Tl5Te3 (I4/mcm): theory against experiment

Debye temperature. Calculations give 132 K with r2SCAN+rVV10. In the lab it is 96 K (calorimetric, specific heat between 1.8 and 4.2 K).